Within SOGGA, a (100)-oriented surface of tetragonal chromium nitride (CrN) (space group I4/m, No. 87) (11.2 Å thin film) is found to have a magnetic moment per atom of 0.12 μ_B/atom.

P substituting for O (2-fold site) in NaInGe2O6 (space group C2/c) (1 in 24) was studied in r2SCAN0, where its calculated maximum bandgap in the neighbourhood of the Fermi energy equals 3.598 eV, its calculated HOMO-LUMO energy gap ΔEHL equals 3.598 eV, its total spin moment per cell equals 1 μ_B and its largest atomic spin magnetic moment equals 0.453 μ_B.

The (100) surface of ScNbSi (space group I4/mmm) (7.7 Å film) was studied in r2SCAN, where its surface energy per unit area equals 2.01 J/m^2.

Within HSE06, F substituting for O in SrZnO2 (space group P3121) (1 in 18) is found to have a calculated maximum bandgap in the neighbourhood of the Fermi energy of 3.477 eV and a calculated HOMO-LUMO energy gap ΔEHL of 0.000 eV. As measured, SrZnO2 (Pnma) has a band gap of 3.95 eV (nanostructure, optical absorption edge).